{"formula": "post-perovskite MgGeO3", "sg": "Cmcm", "case": "Te substituting for Ge, 1 in 6", "xc": "DD-r²SCANH", "calculated widest gap near the Fermi level [eV]": 4.024, "calculated gap between filled and empty levels [eV]": 4.024, "lab value": "undoped MgGeO3 (Pbca): optical gap = 5.68 eV (polycrystal, 295 K, diffuse reflectance)"}
{"formula": "Cu4 Ti3", "sg": "No. 139", "case": "Pb substitutional on Ti (PbTi) (10-fold site), 1/15 substitution", "xc": "MACE-MPA-0 (machine-learned potential)", "substitution energy [eV]": 1.70}
{"formula": "RhPdO2 delafossite", "case": "neutral Rh antisite on the Pd site (RhPd), 28-atom host supercell, chemical potentials taken from the elemental phases", "xc": "BEEF-vdW", "remark": "doubtful: it includes the strain energy of another functional's geometry", "formation energy [eV]": 0.37}
{"formula": "Ba2 Mg4 Sb1 Sn3", "sg": "No. 115", "case": "neutral Sb monovacancy (VSb), 40-atom host supercell, chemical potentials taken from the elemental phases", "xc": "r2SCAN meta-GGA", "formation energy [eV]": 1.54}
{"formula": "Mg1 O3 Zn2", "sg": "No. 20", "case": "(110) face, 8.6 Å thick film", "xc": "HSE06 hybrid DFT", "electron affinity [eV]": 4.12}
{"formula": "cuprite (Cu2O)", "case": "P substitutional on Cu (PCu), 1/32 substitution", "xc": "r²SCANh", "net spin moment of the cell [μB]": 2, "largest spin moment on one atom [μB]": 0.439}
{"formula": "Ga1 O8 Pt3", "sg": "No. 166", "xc": "r²SCAN+D3(BJ)", "density of states within about 0.4 eV of the Fermi level [states/eV per atom]": 0.597}
{"formula": "Cu3 Nb2 Ni1 Ti2", "sg": "No. 25", "xc": "r²SCAN-L", "density of states within about 0.4 eV of the Fermi level [states/eV per atom]": 0.625}
{"formula": "N4 Ta2 Zn1", "sg": "No. 227", "xc": "r2SCAN meta-GGA", "formation energy [eV/atom]": -0.99}
{"formula": "Al4 Ni1 Rh3", "sg": "No. 123", "case": "Ir substitutional on Rh (IrRh) (14-fold site), 1/12 substitution", "xc": "HSE06 hybrid DFT", "density of states within about 0.4 eV of the Fermi level [states/eV per atom]": 0.238}
{"formula": "In3 P1 Sb2", "sg": "No. 164", "case": "(11-20) face, 6.0 Å thick film", "xc": "HSE06 hybrid DFT", "density of states within about 0.2 eV of the Fermi level [states/eV per atom]": 0.385}
{"formula": "EuCuOSe", "sg": "P4/nmm", "xc": "HSE06 hybrid DFT", "net magnetic moment [μB/atom]": 1.50}
{"formula": "Sc3Ge4", "sg": "Cmcm", "case": "neutral Ge vacancy (next to 2 Ge and 7 Sc), 42-atom cell, Ge-rich", "xc": "r²SCAN+D3(BJ)-ATM", "remark": "doubtful: it includes the strain energy of another functional's geometry", "formation energy [eV]": 1.79}
{"formula": "BeAg2SnS4", "sg": "I-4", "case": "(100) surface, 8.4 Å film", "xc": "HSE06 hybrid DFT", "ionization energy [eV]": 5.77}
{"formula": "Co2 Ga2 Sn1", "sg": "No. 164", "case": "(0001) face, 9.7 Å thick film", "xc": "HSE06 hybrid DFT", "calculated band gap [eV]": 0.00}
{"formula": "Au1 La8 Zn2", "sg": "No. 12", "case": "(110) face, 10.0 Å thick film", "xc": "mBEEF", "work function [eV]": 2.80}
{"formula": "inverse Heusler Fe2CoSi", "sg": "No. 216", "case": "(110) face, 5.9 Å thick film", "xc": "r2SCAN meta-GGA", "density of states within about 0.2 eV of the Fermi level [states/eV per atom]": 0.600, "spin polarisation near the Fermi level [%]": -40.74, "largest spin moment on one atom [μB]": 2.998}
{"formula": "Ca2 O7 Ru2", "sg": "No. 141", "case": "S substitutional on O (SO) (next to 4 Ca), 1/28 substitution", "xc": "GGA-PBEsol", "density of states within about 0.4 eV of the Fermi level [states/eV per atom]": 0.559}
{"formula": "Cr1 Sc6 Te2", "sg": "No. 189", "case": "Se substitutional on Te (SeTe), 1/6 substitution", "xc": "r2SCAN meta-GGA", "density of states within about 0.4 eV of the Fermi level [states/eV per atom]": 0.730}
{"formula": "Hf1 O3 Sr1", "sg": "No. 167", "case": "neutral Hf monovacancy (VHf), 30-atom host supercell, chemical potentials taken from the elemental phases", "xc": "HSE06 hybrid DFT", "remark": "doubtful: it includes the strain energy of another functional's geometry", "formation energy [eV]": 19.20}
{"formula": "RbPt2Se3", "sg": "R-3m", "case": "P substituting for Se, 1 in 12", "xc": "vdW-DF-C09", "remark": "doubtful: it includes the strain energy of another functional's geometry", "substitution energy [eV]": 0.66}
{"formula": "MgAg5Zn", "sg": "P4/mmm", "case": "neutral Mg interstitial, 28-atom cell", "xc": "r2SCAN meta-GGA", "density of states within about 0.4 eV of the Fermi level [states/eV per atom]": 0.285}
{"formula": "Br1 Po1 Rh1", "case": "nanosheet", "xc": "GGA-PBEsol", "ionization energy [eV]": 5.01}
{"formula": "Bi2 Ca3 Pd4", "sg": "No. 12", "xc": "GGA-PBEsol", "formation energy [eV/atom]": -0.65}
{"formula": "Ag1 Al7 Pt5 Ru2", "sg": "No. 8", "xc": "r²SCAN+SOC", "density of states within about 0.4 eV of the Fermi level [states/eV per atom]": 0.500}
{"formula": "ordered Mo0.5W0.5Ni3Ga2", "sg": "No. 139", "xc": "r2SCAN meta-GGA", "formation energy [eV/atom]": -0.23}
{"formula": "Ge6 S2 Se3 Te1", "sg": "No. 1", "xc": "rev-vdW-DF2", "hole mass (harmonic mean over directions) [m_e]": 0.198, "energy of mixing from Ge6TeSe5 and Ge6TeS5 in the Cm structure [meV/atom]": 2.026}
{"formula": "Bi1 In2 Te1", "sg": "No. 166", "case": "neutral native Bi interstitial (Bi_{i}), 28-atom host supercell, chemical potentials taken from the elemental phases", "xc": "GGA-PBEsol", "formation energy [eV]": 1.40}
{"formula": "Au5 Ge1 Zn4", "sg": "No. 123", "case": "(110) face, 6.8 Å thick film", "xc": "GGA-PBEsol", "surface energy [J/m2]": 0.84}
{"formula": "Bi1 Sc1 Se3", "sg": "No. 11", "xc": "GGA-PBEsol", "volume [Å³/atom]": 27.0}
{"formula": "Co3 Mn1", "sg": "No. 187", "case": "(11-20) face, 3.7 Å thick film", "xc": "GGA-PBEsol", "remark": "doubtful: the cells may differ in a second way, such as a distortion that only some of them made, so their differences needn't come from the stated change", "surface energy [J/m2]": 3.04}
{"formula": "Ir1 Mg1 P1", "sg": "No. 62", "xc": "GGA-PBEsol", "formation energy [eV/atom]": -0.65}